{"compound": "orthorhombic Mo3 Ru1 Ta1 Ti2", "space_group": "No. 62", "system": "compare: mixture", "method": "RPBE", "volume in RPBE [Å³ per atom]": 16.09, "formation energy in RPBE [eV per atom]": -0.303}
{"compound": "cubic Laves phase ThMg2", "system": "compare: elements", "method": "RPBE", "volume in RPBE [Å³ per atom]": 26.88, "formation energy in RPBE [eV per atom]": 0.009, "experimental value": "volume = 26.23 Å³/atom (diffraction); ThMg2 (phase not stated): formation enthalpy = -7.5 kcal/mol (298 K)"}
{"compound": "TaNi", "space_group": "P4/nmm", "system": "compare: mixture", "method": "RPBE", "volume in RPBE [Å³ per atom]": 14.88, "formation energy in RPBE [eV per atom]": -0.256}
{"compound": "cubic In4 Mo3 Pd25", "space_group": "No. 225", "system": "compare: mixture", "method": "RPBE", "volume in RPBE [Å³ per atom]": 16.33, "formation energy in RPBE [eV per atom]": -0.226, "largest moment on an atom in RPBE [μB]": 0.36}
{"compound": "monoclinic Fe1 Mo20 Si42", "space_group": "No. 3", "system": "compare: mixture", "method": "RPBE", "volume in RPBE [Å³ per atom]": 13.66, "formation energy in RPBE [eV per atom]": -0.414, "largest moment on an atom in RPBE [μB]": 1.51}
{"compound": "orthorhombic Cu1 Sc2 Si1", "space_group": "No. 38", "system": "compare: mixture", "method": "RPBE", "volume in RPBE [Å³ per atom]": 18.94, "formation energy in RPBE [eV per atom]": -0.537}
{"compound": "monoclinic Br3 Lu1 Tb1", "space_group": "No. 12", "system": "compare: mixture", "method": "RPBE", "remark": "4f levels left out", "volume in RPBE [Å³ per atom]": 38.89, "formation energy in RPBE [eV per atom]": -1.429}
{"compound": "orthorhombic Ir1 Si1 Y1", "space_group": "No. 62", "system": "compare: mixture", "method": "RPBE", "volume in RPBE [Å³ per atom]": 18.40, "formation energy in RPBE [eV per atom]": -1.041}
{"compound": "Sr2MnGe3(PO4)6", "space_group": "P-1", "system": "compare: mixture", "method": "RPBE", "volume in RPBE [Å³ per atom]": 13.27, "formation energy in RPBE [eV per atom]": -1.999, "largest moment on an atom in RPBE [μB]": 4.14}
{"compound": "Ni2IrPt2", "space_group": "R-3m", "system": "compare: mixture", "method": "RPBE", "volume in RPBE [Å³ per atom]": 13.99, "formation energy in RPBE [eV per atom]": -0.028, "largest moment on an atom in RPBE [μB]": 0.52}
{"compound": "Pb4Ru4O13", "space_group": "F-43m", "system": "compare: elements", "method": "RPBE", "volume in RPBE [Å³ per atom]": 13.63, "formation energy in RPBE [eV per atom]": -0.938, "largest moment on an atom in RPBE [μB]": 0.70}
{"compound": "CaHf7S12", "space_group": "C2/m", "system": "compare: mixture", "method": "RPBE", "volume in RPBE [Å³ per atom]": 22.38, "formation energy in RPBE [eV per atom]": -1.519}